1. titania(B), +3% biaxial strain in the (001) plane: rigid-ion Morse (force field) (remark: doubtful: it relaxed to a cell whose proportions differ from the given one's by over 8%) volume 12.5 Å³/atom [experiment: unstrained TiO2 (P42/mnm): volume 10.41 Å³/atom (diffraction)]
2. PbSrTi2O6 in P4/mmm, No. 123: revTPSS (remark: doubtful) electron effective mass 0.62 m_e
3. Mn3Pt3Ni2 in P4mm, No. 99, on the lattice of Mn3Co3Ni2: PW91 density of states within about 0.2 eV of the Fermi level 0.902 states/eV per atom
4. w-boron nitride, +2% uniaxial strain along [11-20]: PBEsol lattice constant a 2.550 Å, lattice constant c 4.201 Å, density 3.446 g/cm³, mean distance to the nearest neighbour 1.559 Å, shortest distance from B to its first shell of neighbours 1.559 Å, longest distance from B to its first shell of neighbours 1.577 Å [experiment: unstrained BN (wurtzite, P63mc): a = 2.553, c = 4.228 Å (XRD), density 3.48 g/cm³ (300 K)]
5. wüstite (ferrous oxide), +3% uniaxial strain along [111]: r²SCAN magnetic moment 2.00 μB/atom
6. ZrTaSi2 in Pmm2, on the lattice of TiTaSi2: PBEsol density of states within about 0.2 eV of the Fermi level 0.495 states/eV per atom, mean Fermi velocity 5.775 10⁵ m/s
7. Ga3O4 in Fd-3m: r2SCAN+rVV10 formation energy -1.83 eV/atom
8. cubic Laves phase SrPd2, on the lattice of SrRh2: PBEsol computed band gap 0.00 eV
9. gallium(III) phosphide: GW (G0W0 from PBE) computed smallest direct gap 2.343 eV [experiment: smallest direct gap 2.78 eV (298 K, at zone centre)]
10. CdHgI4 in P-4m2, No. 115: PBE+D3(BJ) (remark: without LO-TO splitting) highest zone-center phonon 160 cm-1
11. SnGeO4 in Cmmm, No. 65: PBEsol bulk modulus 217 GPa
12. CuAu-ordered InGaP2 in P-4m2, +1.5% uniaxial strain along [110], other dimensions held: PET-OMat-S (machine-learned potential) energy relative to the unstrained cell 1.654 meV/atom, uniaxial stress, positive in tension 1.477 GPa
13. bismuth tribromide in P63/m, No. 176: HSE06@PBE computed smallest direct gap 3.858 eV
14. NiIn3 in Immm, No. 71: LDA volume 19.8 Å³/atom
15. Mn3Ge in Pm-3m, No. 221, on the lattice of Ni3Ge: RPBE magnetic moment 1.28 μB/atom [experiment: unstrained Mn3Ge (D0_22, I4/mmm): saturation moment per atom 0.23 μB (298 K, composition Mn3.4Ge)]
16. Y2Sc4InN7 in I4mm: MACE-MPA-0+D3(BJ) (machine-learned potential) bulk modulus 184 GPa
17. Sc2InN3 in Immm, -2.4% uniaxial strain along [100]: PBE lowest optical phonon at the zone centre (negative if imaginary) 136.5 cm⁻¹, mean electronic relative permittivity 9.472, long-wavelength refractive index (mean over directions) 3.078
18. BiSbTe3, atomically thin sheet, +6% biaxial strain in its plane: LDA electron affinity 5.41 eV
19. Zn4GeSiO8 in I-4, +2% uniaxial strain along [110]: PBEsol+D3 electron effective mass 0.28 m_e
20. AgCuRu in P3m1: PBEsol density 10.90 g/cm³, mean distance to the nearest neighbour 2.615 Å, lattice constant a 2.680 Å, lattice constant c 6.673 Å, mean distance from the Ru site to its 12 nearest neighbours 2.697 Å
21. GaAlNP in Pmm2, No. 25, -0.5% uniaxial strain along [100]: LDA (remark: doubtful: it includes the strain energy of another functional's geometry) energy relative to the unstrained cell -1.114 meV/atom
22. Ba3Fe2O6 in I4/mmm, No. 139: MS2 density of states within about 0.4 eV of the Fermi level 0.248 states/eV per atom, spin polarisation near the Fermi level -60.08 %, largest spin moment on one atom 0.969 μB
23. cadmium hafnate in R3c, No. 161: PBEsol (remark: doubtful) formation energy -2.53 eV/atom
24. cubic LAO, +1.5% biaxial strain in the (001) plane: HSE06@PBE computed band gap 4.88 eV [experiment: unstrained LaAlO3 (amorphous): band gap 5.6 eV]